Simulation summary

- trigonal Zr$_2$SnS$_5$Se (P3m1): PET-OMAD-S+D3(BJ) (machine-learned potential) (remark: without LO-TO splitting) highest zone-center phonon frequency 354 cm-1
- tetragonal CsKH$_2$I$_4$ (I422): PET-MAD-S 1.6 (machine-learned potential) elastic constant C44 4.26 GPa, Poisson's ratio (Hill average) 0.289, longitudinal speed of sound in a polycrystal 2.099 km/s, transverse speed of sound in a polycrystal 1.144 km/s, elastic Debye temperature 112.2 K
- monoclinic In$_3$GaP$_2$Sb$_2$ (C2), +1% biaxial strain parallel to (100): DFT (r2SCAN) energy relative to the unstrained cell 1.455 meV/atom, mean in-plane stress, positive in tension 0.808 GPa
- wurtzite boron arsenide (P6$_3$mc), under uniaxial strain of -1.5% in the [0001] direction: CAM-B3LYP calculated smallest direct gap 5.802 eV; vs lab value: unstrained BAs (zinc blende, F-43m): smallest direct gap 4.12 eV (300 K, spectroscopic ellipsometry)
- Al4S4TeSe (Imm2): DD-r2SCANH calculated band gap 4.25 eV
- trigonal AlGeO$_3$ (P$\bar{3}$1m), at 10 gigapascals: DFT (r2SCAN) (remark: doubtful: two programs disagree under PBEsol) shortest distance from Ge to its first shell of neighbours 1.766 Å, longest distance from Ge to its first shell of neighbours 1.766 Å
- tetragonal KNaLi$_2$Te$_2$ (P4mm): DFT (PBEsol) elastic Debye temperature 208.2 K
- In3AlAs2Sb2 (P3m1), at 2 GPa: GAM volume 31.3 Å³/atom
- orthorhombic Ir$_2$CuAgAl$_4$ (C222): hybrid DFT (HSE06) (remark: without LO-TO splitting) highest zone-center phonon frequency 484 cm-1
- orthorhombic ZrCuInAl (Pmmm): PET-MAD-S 1.6 (machine-learned potential) formation energy -0.34 eV/atom
- rhombohedral Bi$_2$ScAlO$_6$ (R3): DFT (r2SCAN) mean electron effective mass 0.53 m_e
- orthorhombic In$_4$NSb$_2$As (Pmm2): hybrid DFT (HSE06) calculated band gap 0.00 eV
- tetragonal cobalt diantimonide (I4/mcm): BLYP formation energy 0.32 eV/atom; vs lab value: CoSb2 (P21/c): formation enthalpy -0.187 eV/atom (298 K)
- Cd2Zn3O5 (Cm), -2.4% uniaxial strain along [100]: DD-RSH-CAM calculated smallest direct gap 2.419 eV; vs lab value: Cd0.4Zn0.6O (alloy, wurtzite, P63mc): optical gap 2.95 eV (direct, electrodeposited polycrystalline film, optical transmission)
- WV3C4 (Pmm2): HISS volume 9.2 Å³/atom
- monoclinic Mg$_2$Cd$_3$SeS$_4$ (Cm): DFT (PBEsol) static dielectric constant 8.5
- rhombohedral Pb$_2$Hg$_2$Zn$_3$Te$_7$ (R3m): DFT (PBEsol) volume 34.3 Å³/atom
- LaYPtPd (Amm2): optPBE-vdW density of states within about 0.2 eV of the Fermi level 0.711 states/eV per atom, mean Fermi velocity 4.593 10⁵ m/s
- RbZnP (P-6m2): DFT (PBEsol) elastic Debye temperature 293.3 K
- CaRhSi (P4/nmm): PBEsol+DMFT largest lasting moment of a d shell in the paramagnet 0.036 μB, largest instantaneous moment of a d shell 1.137 μB, mass enhancement of the quasiparticles 1.026
- Co2FeZn (P4/mmm): hybrid DFT (HSE06) (remark: doubtful: it relaxed to a cell whose proportions differ from the given one's by over 8%) bulk modulus 128 GPa
- chalcopyrite copper gallium telluride: hybrid DFT (HSE06) calculated band gap 1.32 eV; vs lab value: band gap 1.24 eV (300 K, p-type)
- monoclinic KH$_2$I (P2$_1$/m): rVV10 (remark: without LO-TO splitting) highest zone-center phonon frequency 4266 cm-1
- tetragonal Ga$_2$AlP$_3$ (I$\bar{4}$m2), -0.75% biaxial strain parallel to (001): DFT (r2SCAN) (remark: without LO-TO splitting) highest zone-center phonon frequency 460 cm-1